Computed values

Task: estimate the r2SCAN result for Ir3Si (iridium silicide) (No. 140).
Answer: density 18.31 g/cm³, energy above competing phases 29 meV/atom, cohesive energy 6.91 eV/atom and states at Fermi level 0.58 per eV per atom
When Ir3Si (I4/mcm) is measured, the density is 18.52 g/cm³ (SeTl type).

Task: estimate the linear response in PBEsol result for MgTa3C4 (magnesium tantalum carbide) (No. 221).
Answer: electron-phonon coupling λ 0.60

Task: estimate the r2SCAN result for Ca4MgHg5 (P4/mmm).
Answer: formation energy -0.53 eV per atom

Q: What does r2SCAN give for ilmenite-type SnCaO3?
A: The volume is 13.4 Å³ per atom.
Measurements on it find a volume of 13.29 Å³/atom (diffraction).